γ-nickel was studied in PBEsol, where its elastic constant C12 equals 179.5 GPa, its elastic constant C44 equals 151.1 GPa, its largest spin moment on one atom equals 0.701 μB, its Poisson's ratio (Hill average) equals 0.290, its longitudinal speed of sound in a polycrystal equals 6.291 km/s and its transverse speed of sound in a polycrystal equals 3.421 km/s. Measurements on it find a C12 of 151 GPa, a C44 of 124.7 GPa (fcc), an ordered moment of 0.6 μB (for Ni, reduced to saturation at 0 K), a Poisson's ratio of 0.304 (A1 (fcc)), a longitudinal speed of sound of 5700 m/s, or 5.7 km/s (293 K) and a transverse speed of sound of 3 km/s (polycrystal, 295 K). Co (space group Fm-3m) was studied in revPBE, where its elastic constant C12 equals 161.3 GPa, its elastic constant C44 equals 136.9 GPa, its largest spin moment on one atom equals 1.678 μB, its Poisson's ratio (Hill average) equals 0.293, its longitudinal speed of sound in a polycrystal equals 6.076 km/s and its transverse speed of sound in a polycrystal equals 3.289 km/s. In experiments on Co (Fm-3m), the C12 is 160 GPa (298 K), the C44 is 92 GPa (298 K) and the Poisson's ratio is 0.337 (β (fcc), 298 K). In experiments on Co (P63/mmc), the longitudinal speed of sound is 5.73 km/s (298 K) and the transverse speed of sound is 3000 m/s. In experiments on Co (cubic close-packed (fcc), nanocrystalline, Fm-3m), the ordered moment is 1.8 μB (film, 21.6 nm, for Co, 300 K, SQUID magnetometry).